Q: What does PET-OMAD-S (machine-learned potential) give for Hf5C2N3 (R-3m) (remark: without LO-TO splitting)?
A: The highest optical phonon frequency at Γ is 633 cm⁻¹.

Task: estimate the PET-OMAD-S (machine-learned potential) result for SnSi4C3Ge2 (P3m1) (remark: without LO-TO splitting).
Answer: highest optical phonon frequency at Γ 764 cm⁻¹

Q: What does SevenNet-l3i5 (machine-learned potential) give for SnSiO4 (C2221) (remark: without LO-TO splitting)?
A: The highest optical phonon frequency at Γ is 997 cm⁻¹.

Q: What does DFT-PBE give for BeHg2Zn2Te5 (R3m) (remark: without LO-TO splitting)?
A: The highest optical phonon frequency at Γ is 457 cm⁻¹.

Task: estimate the MACE-MPA-0 (machine-learned potential) result for Ru3Ga intermetallic (P63/mmc) (remark: without LO-TO splitting).
Answer: highest optical phonon frequency at Γ 208 cm⁻¹

Q: What does PET-OMat-S (machine-learned potential) give for iron nickel germanide (FeNiGe2) (Pmn21) (remark: without LO-TO splitting)?
A: The highest optical phonon frequency at Γ is 288 cm⁻¹.

Q: What does MACE-MPA-0 (machine-learned potential) give for Ta2Mo3 intermetallic (Fmmm) (remark: without LO-TO splitting)?
A: The highest optical phonon frequency at Γ is 237 cm⁻¹.

Q: What does DFT (LDA) give for strontium silver aluminum antimonide (SrAg2AlSb) (I4mm) (remark: without LO-TO splitting)?
A: The highest optical phonon frequency at Γ is 310 cm⁻¹.

Q: What does MACE-MPA-0+D3(BJ) (machine-learned potential) give for Pt3Cs2S2Se2 (Fmm2) (remark: without LO-TO splitting)?
A: The highest optical phonon frequency at Γ is 310 cm⁻¹.

Task: estimate the EAM (force field) result for Ti2TaMo3 intermetallic (Cmmm) (remark: without LO-TO splitting).
Answer: highest optical phonon frequency at Γ 284 cm⁻¹

Q: What does SevenNet-0 (machine-learned potential) give for lead tin oxide (PbSn3O8) (Cmmm) (remark: without LO-TO splitting)?
A: The highest optical phonon frequency at Γ is 665 cm⁻¹.

Q: What does DFT-PBE give for ordered Mg0.6Zn0.4O (C2/m) (remark: without LO-TO splitting)?
A: The highest optical phonon frequency at Γ is 541 cm⁻¹.

Q: What does PET-OMat-S+D3(BJ) (machine-learned potential) give for yttrium scandium nitride (YSc4N5) (C2/m) (remark: without LO-TO splitting)?
A: The highest optical phonon frequency at Γ is 618 cm⁻¹.

Task: estimate the EAM (force field) result for MgAg intermetallic (R-3m) (remark: doubtful: it relaxed to a cell whose proportions differ from the given one's by over 8%; without LO-TO splitting).
Answer: highest optical phonon frequency at Γ 243 cm⁻¹

Q: What does PET-MAD-S 1.6 (machine-learned potential) give for tantalum niobium nitride (Ta5NbN6) (P-62m) (remark: without LO-TO splitting)?
A: The highest optical phonon frequency at Γ is 737 cm⁻¹.

Q: What does DFT-PBE give for LaB5C (P4mm) (remark: without LO-TO splitting)?
A: The highest optical phonon frequency at Γ is 1279 cm⁻¹.

Task: estimate the PET-OMAD-S (machine-learned potential) result for zirconium tantalum carbide (ZrTa4C5) (Immm) (remark: without LO-TO splitting).
Answer: highest optical phonon frequency at Γ 661 cm⁻¹

Q: What does DFT-PBE give for ordered HgS0.5Se0.5 (P3m1) (remark: without LO-TO splitting)?
A: The highest optical phonon frequency at Γ is 227 cm⁻¹.

Q: What does MACE-MPA-0+D3(BJ) (machine-learned potential) give for scandium indium nitride (Sc5InN6) (C2/m) (remark: without LO-TO splitting)?
A: The highest optical phonon frequency at Γ is 629 cm⁻¹.

Task: estimate the PET-OMAD-S (machine-learned potential) result for yttrium scandium aluminum nitride (YSc2AlN4) (C2/m) (remark: without LO-TO splitting).
Answer: highest optical phonon frequency at Γ 657 cm⁻¹

Q: What does DFT-PBE give for Ba2MnO3 (C2/c) (remark: not the ground state; without LO-TO splitting)?
A: The highest optical phonon frequency at Γ is 538 cm⁻¹.

Task: estimate the PET-MAD-S 1.6 (machine-learned potential) result for tungsten aluminum nitride (W2AlN) (P63/mmc) (remark: without LO-TO splitting).
Answer: highest optical phonon frequency at Γ 599 cm⁻¹

Q: What does SevenNet-l3i5 (machine-learned potential) give for NbW2Mo2 intermetallic (Cm) (remark: without LO-TO splitting)?
A: The highest optical phonon frequency at Γ is 210 cm⁻¹.

Task: estimate the rigid-ion Morse (force field) result for MgSiO3 (C2/m) (remark: without LO-TO splitting).
Answer: highest optical phonon frequency at Γ 924 cm⁻¹
When MgSiO3 (R-3) is measured, the highest zone-centre phonon is 802 cm⁻¹ (powder, 293 K, Raman spectroscopy).

Task: estimate the DFT-PBEsol result for Sn2Pb3Se2Te3 (Imm2) (remark: without LO-TO splitting).
Answer: highest optical phonon frequency at Γ 135 cm⁻¹

Task: estimate the DFT-PBE result for ordered Hf0.5Ti0.5N (P4/nmm) (remark: without LO-TO splitting).
Answer: highest optical phonon frequency at Γ 603 cm⁻¹

Task: estimate the DFT-PBE result for NiCuAl2 intermetallic (P4/mmm) (remark: without LO-TO splitting).
Answer: highest optical phonon frequency at Γ 347 cm⁻¹

Task: estimate the DFT-PBE result for Ta2CuAl intermetallic (Pmmm) (remark: without LO-TO splitting).
Answer: highest optical phonon frequency at Γ 341 cm⁻¹

Task: estimate the DFT-PBE result for NbSiC2 (P63mc) (remark: without LO-TO splitting).
Answer: highest optical phonon frequency at Γ 693 cm⁻¹

Q: What does SevenNet-0 (machine-learned potential) give for ordered NiGe0.5Si0.5 (P21) (remark: without LO-TO splitting)?
A: The highest optical phonon frequency at Γ is 347 cm⁻¹.

Task: estimate the MACE-MPA-0 (machine-learned potential) result for Nb2CO (R-3m) (remark: without LO-TO splitting).
Answer: highest optical phonon frequency at Γ 440 cm⁻¹

Task: estimate the DFT-PBEsol result for magnesium cadmium zinc sulfide (Mg2CdZn2S5) (R3m) (remark: without LO-TO splitting).
Answer: highest optical phonon frequency at Γ 384 cm⁻¹